When ScInGa2Al2N6 (Cm) is calculated with DFT-PBEsol, the electron effective mass is 0.24 m_e.
When a neutral H interstitial defect (H(i)) in cubic Co1 Mo1 Si1 (F-43m, #216) (cell size N_atoms = 24) is calculated with DFT-PBE (remark: doubtful), the density of states within about 0.4 eV of the Fermi level is 0.897 states/eV per atom, the spin polarisation near the Fermi level is 23.45 % and the largest spin moment on one atom is 0.339 μB.
When the tetragonal selenium monosulfide(001) surface (P4/mmm, #123) (11.0 Å thick) is calculated with PW91, the density of states within about 0.2 eV of the Fermi level is 0.436 states/eV per atom.
We ran DFT-HSE06 on β-triniobium octabromide and found that its calculated band gap is 0.2 eV. In experiments on Nb3Br8 (R-3m), the optical gap is 0.37 eV (layer-dimerized low-temperature phase, single crystal, FTIR transmission spectroscopy).
We ran DFT-PBEsol on Cr (Im-3m) (remark: doubtful) and found that its volume is 11 Å³/atom. In experiments on it, the volume is 11.99 Å³/atom (diffraction).
We ran PBEsol+D3(BJ) on a neutral H interstitial defect (H(i)) in orthorhombic lithium magnesium nitride (24-atom supercell, elemental reference states) (remark: doubtful: it includes the strain energy of another functional's geometry) and found that its formation energy is 1.7 eV.
When tetragonal Hf1 O6 Pb1 Sr1 Ti1 (I-4, #82) is calculated with SevenNet-l3i5 (machine-learned potential) (remark: doubtful: the cell and its end members may not have kept one structure), the energy of mixing from Sr2HfTiO6 and Pb2HfTiO6 in the I4/m structure is -0.546 meV/atom.
We ran DFT-r2SCAN on the (100) surface of HfSiTe (P4/nmm) (3.7 Å film) and found that its work function is 4.4 eV.
When tetragonal Ge2 Rh2 Y1 (I4/mmm, #139) is calculated with DFT-r2SCAN, the density of states within about 0.4 eV of the Fermi level is 0.458 states/eV per atom.
We ran PET-OMat-S (machine-learned potential) on orthorhombic ordered HgSe0.25Te0.25S0.5 (Pmm2, #25) and found that its volume is 30 Å³/atom.
When rhombohedral carbon (R-3m, #166) (at a (111) biaxial strain of +0.5%) is calculated with PBE0, the calculated widest gap near the Fermi level is 6.110 eV and the calculated gap between filled and empty levels is 6.110 eV. Experimentally, unstrained C (phase not stated) has a band gap of 5.47 eV (300 K).
We ran HSEsol on Ag substituting for Zn (site 3 of 3) in Mg3Zn5Te8 (Pmm2) (1 in 10) and found that its calculated widest gap near the Fermi level is 1.730 eV and its calculated gap between filled and empty levels is 0.000 eV.
When a two-dimensional structure of S1 Sb1 Sc1 Te2 is calculated with DFT-PBEsol (remark: doubtful), the ionization potential is 4.4 eV.
We ran DFT-PBEsol on the (10-10) surface of ZrTi2N3 (P-3m1) (5.3 Å film) and found that its surface energy is 3.0 J/m2.
We ran PET-MAD-S 1.6 (machine-learned potential) on the rhombohedral ordered In0.4Al0.6As0.8Sb0.2(11-20) surface (R3m, #160) (6.3 Å thick) and found that its surface energy is 0.7 J/m2.
When the L12 ScIn3(111) surface (7.7 Å thick) is calculated with revPBE (remark: doubtful: it includes the strain energy of another functional's geometry), the surface energy is 0.5 J/m2.
When the 3R-calcium disilicide(11-20) surface (R-3m, #166) (9.5 Å thick) is calculated with vdW-DF, the density of states within about 0.2 eV of the Fermi level is 0.528 states/eV per atom.
We ran DFT-r2SCAN on As replacing Ge (As(Ge)) (next to 1 Pb and 3 Si) in trigonal Ge3 Pb1 Si2 (P3m1, #156) (biaxially strained by +0.75% in the (0001) plane ({111} in cubic notation), substituted fraction 1/12) and found that its density of states within about 0.4 eV of the Fermi level is 0.212 states/eV per atom.
We ran DFT (LDA) on P replacing Sb (P(Sb)) in cubic ordered AlSb0.25As0.75 (P-43m, #215) (1 out of 4) (remark: doubtful: it includes the strain energy of another functional's geometry) and found that its substitution energy is -1.1 eV.
When C replacing N (C(N)) (site 2 of 8) in monoclinic ordered Ge0.5Si2.5N4 (Pm, #6) (6.25% C substitution) is calculated with PBE0@PBE (remark: doubtful), the calculated widest gap near the Fermi level is 2.453 eV.
We ran revPBE on a (110) slab of boron monophosphide (ca. 8 Å thick, outermost phosphorus exchanged for antimony) and found that its density of states within about 0.2 eV of the Fermi level is 0.256 states/eV per atom.
When orthorhombic Mo1 Si2 Ti1 (Pmn21, #31) is calculated with DFT (LDA) (remark: doubtful: it includes the strain energy of another functional's geometry), the formation energy is -0.6 eV/atom.
When trigonal Hf1 Se1 Te1 (P3m1, #156) is calculated with rev-vdW-DF2, the density of states within about 0.4 eV of the Fermi level is 0.232 states/eV per atom.
When the (001) surface of Co2AlBi (P21) (15.0 Å film) is calculated with DFT-PBEsol, the density of states within about 0.2 eV of the Fermi level is 1.491 states/eV per atom.
When the orthorhombic ordered PbTe0.5Se0.5(110) surface (Pmc21, #26) (12.9 Å thick) is calculated with PET-OMat-S (machine-learned potential), the surface energy is 0.1 J/m2.
We ran WC on Si substituting for Ag in Ag (Fm-3m) (1 in 27) (remark: doubtful) and found that its density of states within about 0.4 eV of the Fermi level is 0.266 states/eV per atom.
We ran DFT-r2SCAN on Ni replacing Au (Ni(Au)) in rhombohedral lithium hexafluoroaurate (R-3, #148) (1 out of 4) and found that its net spin moment of the cell is 1 μB and its largest spin moment on one atom is 0.434 μB.
When TaNbN (P31m) is calculated with DFT-r2SCAN, the density of states within about 0.4 eV of the Fermi level is 0.369 states/eV per atom.
When tetragonal H8 La1 O8 Y7 (P4mm, #99) is calculated with DFT (LDA), the hole mass (harmonic mean over directions) is 0.609 m_e.
We ran DFT-PBEsol on the trigonal Al2 In1 O6 Sc1(10-10) surface (P-3m1, #164) (5.6 Å thick) and found that its electron affinity is 4.0 eV.
We ran DFT-PBE on the tetragonal Bi1 Pb1(110) surface (P4/mmm, #123) (5.0 Å thick) and found that its work function is 3.5 eV.
We ran DFT-PBE on the rhombohedral Au1 In4 Pt1(11-20) surface (R-3m, #166) (9.3 Å thick) and found that its surface energy is 0.7 J/m2.